[PBEsol+DMFT] Ta₂V₃Fe in No. 166: highest long-lived on-site d-electron moment in the paramagnetic (PM) phase = 0.292 μB, instantaneous d-shell moment (maximum over sites) = 1.853 μB, m*/m_band = 1.240
[HSE06] LaSF in No. 194: calculated direct band gap = 2.878 eV; vs lab value: LaSF (P4/nmm): band gap 2.8 eV (optical absorption edge)
[HSE12s] GeSiC in P-3m1 (remark: without LO-TO splitting): highest Γ-point phonon frequency = 950 1/cm
[PBEsol] Cs₂KZrOH₅ in No. 107, under uniaxial strain of +1% in the [100] direction, other dimensions fixed: total energy per atom referenced to zero strain = 0.224 meV/atom, σ (uniaxial, tension positive) = 0.355 GPa
[PET-MAD-S 1.6 (machine-learned potential)] In2Ga2N3Sb in Amm2: shear modulus (VRH average) = 33.60 GPa, Young's modulus E in the Hill approximation = 89.56 GPa, Hill-averaged Poisson ratio = 0.333, polycrystalline longitudinal sound velocity = 4.570 km s⁻¹, polycrystalline transverse sound velocity = 2.289 km s⁻¹, θ_D from elastic constants = 295.9 K
[r2SCAN+rVV10] SnPt₂S₂Te₄ in No. 12: electronic DOS in a window of about ±0.4 eV centered on the Fermi energy = 0.239 states/eV per atom
[r2SCAN+D3(BJ)] LaLu₂F₃At₆ in No. 8: ΔE_f = -2.5 eV per atom
[PBEsol] rock-salt SiC in Fm-3m: ΔE_f = 0.4 eV per atom; vs lab value: SiC (β, cubic, F-43m): formation enthalpy -65.3 kJ/mol (298 K)
[r2SCAN] ZnCdH₂O₂F₂ in No. 6 (remark: doubtful): hole effective mass m_h* harmonically averaged over directions = 1.631 m_e
[PBEsol] C54 TiGe₂ in No. 70, -2% isotropic strain within the (100) plane: electronic DOS in a window of about ±0.2 eV centered on the Fermi energy = 0.332 states/eV per atom, total energy per atom referenced to zero strain = 12.61 meV/atom, direction-averaged in-plane stress σ_ip (positive for tension) = -6.898 GPa
[r2SCAN] AlB3As4 in R3m, at 10 GPa (remark: without LO-TO splitting): highest Γ-point phonon frequency = 734 1/cm
[OFR2] RuAu in P4/nmm (remark: doubtful: it includes the strain energy of another functional's geometry): ΔE_f = 0.2 eV per atom